Simulation summary

| formula | symmetry | case | lab value | functional | average volume per atom [Å^3/atom] |
|---|---|---|---|---|---|
| Ca2NiN2 | C2/m | -1% uniaxial strain along [010] | unstrained Ca2NiN2 (I4/mmm): volume = 15.56 Å³/atom (297 K, diffraction) | PET-OMAD-S (machine-learned potential) | 15 |
| Ag3ZrF7 | #160 | - | - | DFT (PBEsol) | 14 |